First-principles data

Ca2GaVO5 (Pnma), temperature: 300; Boltzmann equation in PET-OMat, on a structure that the potential relaxed and DFT didn't; share of the lattice thermal conductivity that is tunnelling between modes at 300 K by the Boltzmann equation in a learned potential 11.84 %; share of the heat-carrying phonons' scattering that is by four-phonon collisions at 300 K by the Boltzmann equation in a learned potential 5.6 %; free path beyond which half of the heat is carried at 300 K by the Boltzmann equation in a learned potential 27.5 nm; lattice thermal conductivity along a at 300 K by the Boltzmann equation in a learned potential 4.99 W/(m K); lattice thermal conductivity along b at 300 K by the Boltzmann equation in a learned potential 5.60 W/(m K); lattice thermal conductivity along c at 300 K by the Boltzmann equation in a learned potential 4.92 W/(m K)
Sn7Sb2Te2 (R-3m), (01-15) surface; DFT (PBEsol); work function 4.30 eV
Ti8C4N3 (C2/m); DFT (r2SCAN); phonon-limited resistivity at 300 K along the best direction in r2SCAN 22.77 μΩ cm
PbSn2O6(03-32) surface (P321); DFT (r2SCAN); surface energy 1.34 J/m2
ScTi2VB8 (Fmmm); DFT (r2SCAN); formation energy -0.98 eV/atom
NaBiO2 (C2/c); r2SCAN+rVV10; volume 15.1 Å³/atom; vs expt.: volume = 15.60 Å³/atom (diffraction)
Pb3BiTe2 (P-3m1); r2SCAN+rVV10; density 8.90 g/cm³; energy above competing phases 93 meV/atom; cohesive energy 3.04 eV/atom; states at Fermi level 0.74 per eV per atom
Sc2Sb3Te(110) surface (P4mm); DFT (r2SCAN); surface energy 0.40 J/m2
Ag2PdPtS4(10-1) surface (C2/m); DFT (r2SCAN); surface energy 0.55 J/m2
Na4MgWO6 (C2); DFT (r2SCAN); volume 11.2 Å³/atom
TlBi3Te2I6 (C2); r2SCAN+rVV10; Debye mean of the sound speeds 1.04 km/s; highest sound speed in any direction 2.19 km/s; lowest sound speed in any direction 0.75 km/s; acoustic impedance of a polycrystal 10.7 MRayl; least lattice thermal conductivity at 300 K by Cahill's model 0.17 W/(m K)
Sr2LaSi5 (Cmcm); r2SCAN+rVV10; volume 23.2 Å³/atom
CaPb4Se5 (R-3m); r2SCAN+rVV10; bulk modulus 54 GPa
CsRbAl6Ge2Sb4 (Pmn21); hybrid DFT (HSE06); formation energy -0.25 eV/atom
Bi2Ta8O7 (I4/mmm); DFT (r2SCAN); volume 16.2 Å³/atom
Sc2Ge2SeS4 (P-3m1); DFT (r2SCAN); shear modulus 19 GPa; Young's modulus 47 GPa
alpha-germanium monoselenide (Pnma); r2SCAN+rVV10; density 5.32 g/cm³; energy above competing phases 29 meV/atom; cohesive energy 3.59 eV/atom; vs expt.: density = 5.6 g/cm³, cohesive energy = 642 kJ/mol (heats of formation)
TaNbN2 (P3m1); DFT (r2SCAN); density 11.66 g/cm³; energy above competing phases 24 meV/atom; cohesive energy 7.32 eV/atom; states at Fermi level 0.10 per eV per atom
BaAl2Sb4 (C2/m); hybrid DFT (HSE06); calculated band gap 0.39 eV
MgZnTe2 (R3m); hybrid DFT (HSE06); calculated least direct gap 2.46 eV; calculated band gap with spin-orbit coupling 2.16 eV
NaCaYZn3O6 (P212121), temperature: 300; Boltzmann equation in PET-MAD, on a structure that the potential relaxed and DFT didn't; mean lattice thermal conductivity at 300 K by the Boltzmann equation in a learned potential 2.09 W/(m K); mean lattice thermal conductivity with one isotope of each element at 300 K by the Boltzmann equation in a learned potential 2.10 W/(m K); mean width of the phonons, as a share of their frequency, at 300 K by the Boltzmann equation in a learned potential 4.04 %; share of the lattice thermal conductivity that is tunnelling between modes at 300 K by the Boltzmann equation in a learned potential 37.40 %; share of the heat-carrying phonons' scattering that is by four-phonon collisions at 300 K by the Boltzmann equation in a learned potential 10.6 %; free path beyond which half of the heat is carried at 300 K by the Boltzmann equation in a learned potential 11.9 nm
SiB6As (P-1); r2SCAN+rVV10; net magnetic moment 0.00 μB/atom
HfZrSi2(110) surface (Amm2); DFT (r2SCAN); surface energy 1.62 J/m2
Sc2MoC3(01-11) surface (P-3m1), terminated at a different atomic plane; DFT (r2SCAN); surface energy 1.93 J/m2